First-principles data

ordered In2Al0.5Ga0.5N2Sb [P1] by rev-vdW-DF2 (remark: doubtful: it includes the strain energy of another functional's geometry) => formation energy -0.07 eV/atom
ScAlBi2O6 [Cm] by LDA => mean electron effective mass 0.95 m_e
InBiTe2 [C2/m] by PBEsol => volume 36.9 Å³/atom
y-Y2Si2O7 by r2SCAN => lattice constant a 5.038 Å, lattice constant b 8.074 Å, lattice constant c 7.342 Å, density 4.064 g/cm³, mean distance to the nearest neighbour 1.725 Å, β of the conventional cell 108.8 °; vs experimental value: a = 5.036, b = 8.065, c = 7.327 Å (single crystal, single-crystal X-ray diffraction, on the paper's own axes); Y2Si2O7 (phase not stated): density = 4.06 g/cm³